Computed values

When NiNb2Si2 (C2/m) (spin-orbit: if heavy) is calculated with linear response in r²SCAN, the electron-phonon coupling parameter λ_el-ph is 0.11. When HgTh3C (Pm-3m) is calculated with DFT-r2SCAN, the magnetic moment per atom is 0.00 μB/atom. When Sc2CaTe4 (C2/m) (temperature: 300, bands: hse06, carriers: holes, doping: 19) is calculated with strained cells' stresses (r²SCAN+rVV10), the longitudinal modulus C_L as entered in AMSET is 67 GPa. We ran r²SCAN, from the optical spectrum on ZrMg2N2 (P-3m1) and found that its Drude plasma frequency is 4.03 eV. We ran r²SCAN+rVV10 on an Al3CuNb2(02-21) slab (R-3m) and found that its work function is 4.40 eV. We ran DFT-r2SCAN on In8Pd6Li (R-3) and found that its mean atomic volume is 19.6 Å³ per atom. When BeZn3Te4 (P-43m) is calculated with HSEsol (remark: without LO-TO splitting), the highest-frequency Γ mode without LO–TO splitting is 434 cm⁻¹. When Dy4Tl5 (P63/mcm) is calculated with DFT-r2SCAN, the width of the hyperbolic energy window is 0.00 eV, the CIE 1976 a,b chroma is 6, the lightness in CIE L*a*b* colour space is 83, the a* (redness/greenness) is -1, the CIELAB b* is 6 and the lowest of the three principal plasma energies is 2.43 eV. We ran DFT-r2SCAN on calcium selenite (P21/c) and found that its maximum directional lattice thermal conductivity at 300 K from the Boltzmann transport equation with r2SCAN is 3.39 W m-1 K-1. When Al2Mg2Se4S (P-3m1) is calculated with DFT-HSE06, the theoretical band gap E_g is 2.35 eV. When chalcopyrite AgAlSe2 (I-42d) (temperature: 300, grain: 20, mass of: Se, mass: 127.6) is calculated with Boltzmann equation in r²SCAN+rVV10, with Se's mass set to 127.6, the coherence fraction κ_C/(κ_P + κ_C) at 300 K from r2SCAN BTE calculations with one element's mass modified is 18.32 %, the four-phonon contribution to the total scattering rate of heat-carrying phonons at 300 K with one element's mass modified (BTE, r2SCAN) is 36.1 %, the phonon MFP at 50% κ_L accumulation at 300 K from the r2SCAN BTE with the atomic mass of one element modified is 4.3 nm, the BTE-calculated LTC along the a axis at 300 K using r2SCAN with one element assigned a different mass is 0.78 W m-1 K-1, the r2SCAN lattice thermal conductivity κ_lat in the b direction at 300 K from the Boltzmann transport equation with one element's mass altered is 0.78 W m-1 K-1 and the r²SCAN Boltzmann transport lattice thermal conductivity κ_lat along c at 300 K with an artificial mass for one element is 0.60 W m-1 K-1. When BeCu2SiS4 (I-4) is calculated with DFT-HSE06, the theoretical band gap E_g is 2.99 eV. We ran DFT-r2SCAN on Zr2S (Pnnm) and found that its transport spin polarisation P_t (negative for minority spin) is 0.00 %, its lowest plasma frequency ω_p along any direction is 1.59 eV, its largest plasma energy ħω_p along any direction is 2.52 eV, its ρλ product is 31.1 10⁻¹⁶ Ω m², its ρ_0λ along the optimal transport axis is 20.4 10⁻¹⁶ Ω m² and its ρλ along the worst axis is 43.1 10⁻¹⁶ Ω m². We ran r²SCANh on SnCa6O8 (Fm-3m) and found that its clamped-ion dielectric permittivity ε(∞) is 3.22, its lowest Γ-point optical vibrational wavenumber is 130 cm⁻¹ and its max. Gamma-point phonon frequency (incl. LO/TO splitting) is 594 cm⁻¹. We ran the Boltzmann equation for a metal (on r²SCAN's electron-phonon coupling, with PBEsol's spin-orbit correction) on Lu2NS (P63/mmc) and found that its electron mean free path λ (300 K) is 5.3 nm, its phonon contribution to the electrical resistivity at 300 K is 33.12 μΩ·cm, its r2SCAN square-wire resistivity ρ (w = 8 nm, T = 300 K, any SOC correction included) is 34.2 μΩ·cm, its electron Drude lifetime τ_D at T = 300 K from r2SCAN, with spin–orbit correction if any is 8.5 fs, its r2SCAN electrical resistivity anisotropy ratio (max/min, including any SOC correction) is 5.54 and its minimum over directions of the phonon-limited resistivity ρ at 300 K (r2SCAN, with SOC correction if any) is 24.07 μΩ·cm. We ran DFT-r2SCAN on gamma-lead tetragermanate and found that its mean atomic volume is 12.8 Å³ per atom. In experiments on it, the volume is 12.59 Å³/atom (diffraction). We ran r²SCAN+U+rVV10 on Ge2Te3 (P-31m) and found that its relative weight of four-phonon processes in the scattering of heat-conducting phonons at 300 K (r2SCAN+U Boltzmann transport) is 6.1 %, its MFP above which phonons contribute half of κ_L at 300 K from the Boltzmann transport equation with r²SCAN+U is 30.7 nm and its increase in lattice thermal conductivity on full isotopic purification at 300 K (dispersion-corrected r2SCAN+U) is 0.90 %. We ran Boltzmann equation in r²SCAN, with O's mass set to 1 on Ta2RuO7F (Cmmm) (temperature: 300, mass of: O, mass: 1.0) (remark: without scattering by spins) and found that its r2SCAN lattice thermal conductivity κ_lat in the b direction at 300 K from the Boltzmann transport equation with one element's mass altered is 37.96 W m-1 K-1 and its r²SCAN Boltzmann transport lattice thermal conductivity κ_lat along c at 300 K with an artificial mass for one element is 64.70 W m-1 K-1. When Cu6As4S9 (P1) is calculated with r²SCAN+rVV10, the theoretical band gap E_g is 0.43 eV. We ran AMSET without the carriers' screening of phonons (r²SCAN's bands fitted to HSE06's, with spin-orbit coupling) on InMg2CuSe4 (I-42m) (temperature: 600, bands: hse06, carriers: electrons, doping: 19) and found that its AMSET thermopower at n = 10¹⁹ cm⁻³ and T = 600 K is -178 μV/K, its maximum n-type power factor at 600 K (AMSET) is 4.7 μW/(cm K²), its peak n-type thermoelectric power factor S²σ at 600 K along the most favorable axis, from AMSET is 5.0 μW/(cm K²), its AMSET n-type PF_best/PF_worst at 600 K and the optimal doping for the best axis is 1.2 and its ZT at optimal n-type doping (T = 600 K, assumed κ_L) is 0.24. When Mg2SeS (R-3m) is calculated with r²SCANh, the theoretical direct band gap is 4.02 eV, the density is 3.50 g/cm3 and the ΔE vs. competing phases is 19 meV atom⁻¹. We ran DFT-r2SCAN on a GeCl(0001) slab (R-3m) and found that its ionization energy is 6.35 eV. We ran AMSET, without screening, in r²SCAN with spin-orbit coupling on La2MgPtO6 (P21/c) (temperature: 900, carriers: electrons, doping: 19) and found that its μ_n at 900 K from AMSET is 0.0 cm²/(V s), its AMSET thermopower at n = 10¹⁹ cm⁻³ and T = 900 K is -573 μV/K and its maximum n-type power factor at 900 K (AMSET) is 2.1 μW/(cm K²). When alpha-PbO2-type germanium dioxide is calculated with r²SCAN+rVV10, the mean atomic volume is 9.1 Å³ per atom. Experiment gives GeO2 (P42/mnm) a volume of 9.22 Å³/atom (diffraction). We ran DFT-r2SCAN on Sr3Au4Ge4 (Immm) and found that its ΔE_f is -0.65 eV atom⁻¹. We ran DFT-r2SCAN on TmTaGe (P4/nmm) (remark: 4f moments left out) and found that its highest magnetic moment on any atom is 0.18 μB, its J_s is 0.12 T and its magnitude of the spin polarisation of the Fermi-level density of states is 31 %. We ran G0W0 with spin-orbit coupling on cesium telluride (Pnma) and found that its theoretical band gap E_g is 3.40 eV. As measured, it has a band gap of 3.3 eV. We ran HSEsol on Sn2Cd2As3P (C2) and found that its theoretical band gap E_g is 0.50 eV. We ran DFT-HSE06 on CdSmCsSe3 (Cmcm) (remark: 4f levels left out) and found that its theoretical band gap E_g is 3.01 eV. In the lab, it shows a band gap of 2.47 eV (single crystal, (010) face). We ran DFT-HSE06 on Sc3AlO6 (Ia-3) (remark: without LO-TO splitting) and found that its highest-frequency Γ mode without LO–TO splitting is 696 cm⁻¹. We ran DFT-r2SCAN on GaIrCa (Pnma) and found that its mean atomic volume is 19.2 Å³ per atom. We ran DFT-r2SCAN on GaBe2CuTe4 (I-42m) and found that its r2SCAN-calculated ε_inf is 8.68.